* YMg2Pt (Cmcm): Ziman's formula (on r²SCAN's electron-phonon coupling, with PBEsol's spin-orbit correction) (1/ρ)(dρ/dT) of the phonon-limited resistivity at room temperature in r2SCAN with any SOC correction 0.355 % per K
* Bi2Se2S (Pnma): strained cells' levels (r²SCAN, without spin-orbit coupling) hole deformation potential Ξ_h 1.7 eV
* matsubaraite (Sr4Ti5Si4O22) (C2/m): r2SCAN ρ_calc 4.11 g/cm^3, decomposition energy ΔE_d (compound minus competing phases) -8 meV per atom, E_coh 6.51 eV per atom
* Gd2MoO6 (I41/acd): r²SCAN+U, with HSE06's ε∞ highest zone-centre vibrational frequency including the LO shift 922 cm⁻¹, maximum refractive index n over all polarization directions 2.03
* Mn2GeO6 (P-31m): Boltzmann equation in the hybrid HSE06 (remark: without scattering by spins) anisotropy factor κ_lat(max)/κ_lat(min) at room temperature from the BTE with the HSE06 hybrid functional 1.07, lowest directional lattice thermal conductivity at room temperature from the Boltzmann transport equation with HSE06 27.36 W m⁻¹ K⁻¹, average lattice thermal conductivity at room temperature (HSE06) 27.96 W m⁻¹ K⁻¹
* LuBeGe (lutetium beryllium germanide) (P-6m2): anisotropic Eliashberg theory in r²SCAN anisotropic Eliashberg T_c (r2SCAN) 0.1 K
* Sr2Mn2Sb2O (P63/mmc): r²SCAN+rVV10 volume per atom 24.7 Å^3/atom
* In5SnSb3Te (03-1) surface (P1): r2SCAN specific surface energy 0.43 J/m^2
* ReBe2 intermetallic (P63/mmc): r2SCAN ρ_calc 11.61 g/cm^3, decomposition energy ΔE_d (compound minus competing phases) -208 meV per atom, E_coh 5.45 eV per atom, density of states at the Fermi level 0.33 per eV per atom; vs experiment: density = 11.632 g/cm³ (X-ray density)
* Sn3MoO6 (tin molybdenum oxide) (C2/c): HSE06 calculated smallest direct band-gap energy E_g,dir 2.20 eV
* beta-tungsten disilicide: r2SCAN volume per atom 13.3 Å^3/atom; vs experiment: WSi2 (I4/mmm): volume = 13.48 Å³/atom (diffraction)
* Ga2TiO5 (Cmcm): r²SCAN+rVV10 volume per atom 11.0 Å^3/atom
* ordered Mg0.5Hg0.5O (R-3m): r²SCANh calculated band-gap energy 3.13 eV
* Sr2IrO5 (strontium iridium oxide) (Pnma): HSE06 calculated band-gap energy 1.96 eV
* LaHfPd6 (P4/mmm), (110) surface: r2SCAN specific surface energy 1.64 J/m^2
* NaCuO (sodium copper oxide) (I4/mmm): r²SCAN+U+rVV10 modulus of rigidity 25 GPa, elastic modulus 64 GPa
* La2Pd4GaGe3 (lanthanum palladium gallium germanide) (P-4m2): r2SCAN calculated band-gap energy 0.00 eV
* InGa2AlO6 (C2/c): Boltzmann equation in r²SCAN r2SCAN BTE coherent share of κ_lat at room temperature 2.68 %, highest-to-lowest directional ratio of lattice thermal conductivity κ_l at room temperature obtained by solving the BTE with r2SCAN force constants 1.62, lowest principal lattice thermal conductivity at room temperature from the phonon Boltzmann equation with r2SCAN force constants 10.37 W m⁻¹ K⁻¹, mean fractional phonon linewidth ⟨Γ/ω⟩ at room temperature from r²SCAN 1.2 %, average lattice thermal conductivity at room temperature from the Boltzmann transport equation with r2SCAN 13.18 W m⁻¹ K⁻¹
* GaSiTe (R-3m): r2SCAN electron-phonon coupling strength calculated with r2SCAN for 0.1 added electrons per atom 1.12, α²F-weighted log-average phonon energy from r2SCAN with 0.1 excess electrons per atom 7.9 meV, anisotropic T_c at a doping of 0.1 electrons per atom (r2SCAN) 7.7 K, r2SCAN superconducting transition temperature at a doping of 0.1 electrons per atom 7.4 K
* Lu2PtN2 (lutetium platinum nitride) (I4/mmm): r2SCAN volume per atom 14.0 Å^3/atom
* Bi6NpO12 (bismuth neptunium oxide) (R-3), temperature: 300: Boltzmann equation in the hybrid HSE06+D3 (remark: without scattering by spins) average κ_L at room temperature (HSE06, BTE) 2.25 W m⁻¹ K⁻¹, lowest directional lattice thermal conductivity at room temperature from the Boltzmann transport equation with HSE06 1.98 W m⁻¹ K⁻¹, anisotropy factor κ_lat(max)/κ_lat(min) at room temperature from the BTE with the HSE06 hybrid functional 1.41
* Cu2CdSnTe2S2 (C2), carriers: holes, per-atom: 0.05: r2SCAN superconducting critical temperature T_c at a hole concentration of 0.05 per atom in r2SCAN 0.0 K, r2SCAN superconducting transition temperature from anisotropic theory with 0.05 holes per atom 0.0 K, r2SCAN λ_ep at a hole doping of 0.05 h⁺/atom 0.191, r2SCAN ω_ln for hole doping of 0.05 per atom 10.8 meV
* CoPdAs4 (cobalt palladium arsenide) (P2/m): r2SCAN enthalpy of formation -0.30 eV per atom
* α-lithium aluminum oxide (R-3m): a model fitted to full electron-phonon transport (PBEsol, on bands fitted to HSE06's) optimal orientation-averaged n-type S²σ from a model fitted to full e-ph matrix elements 6.5 μW/(cm K²)
* CuIn2AsTe2 (I-4m2): HSE06 magnetic moment 0.00 μ_B/atom
* Sr4GaSi3 (strontium gallium silicide) (Amm2): r2SCAN volume per atom 28.6 Å^3/atom
* dichromium triselenide (Cr2Se3) (P-31c): r2SCAN compression modulus 62 GPa
* Sr2Ti3O8 (strontium titanium oxide) (C2/m): r²SCAN with the gap of HSE06, with independent particles 193 nm k value of the film 0.96, Re(ñ) of the film at 193 nm 2.09
* SrSmFeO4 (strontium samarium iron oxide) (I4mm), (110) face: r2SCAN specific surface energy 1.01 J/m^2
* CaZr5O11 (calcium zirconium oxide) (Cmcm): r2SCAN calculated band-gap energy 4.44 eV
* Mg2ScCr3S8 (magnesium scandium chromium sulfide) (R-3m): r²SCAN+rVV10 phonon MFP at 50% of cumulative κ_L at room temperature from the Boltzmann transport equation with r2SCAN 149.3 nm, proportion of heat-carrying phonon scattering due to four-phonon interactions in an r2SCAN BTE calculation at room temperature 5.0 %
* wolframite-type magnesium tungsten oxide (P2/c): r2SCAN a-axis lattice thermal conductivity at room temperature (r2SCAN, phonon BTE) 6.91 W m⁻¹ K⁻¹, lattice contribution to the thermal conductivity along b at room temperature (Boltzmann transport, r2SCAN meta-GGA) 5.31 W m⁻¹ K⁻¹, κ_L,c(300 K) from DFT (r2SCAN) + phonon BTE 10.21 W m⁻¹ K⁻¹, phonon MFP at 50% of cumulative κ_L at room temperature from the Boltzmann transport equation with r2SCAN 30.2 nm, r2SCAN-BTE orientationally averaged lattice thermal conductivity at room temperature in the isotopically pure limit 7.55 W m⁻¹ K⁻¹, proportion of heat-carrying phonon scattering due to four-phonon interactions in an r2SCAN BTE calculation at room temperature 4.0 %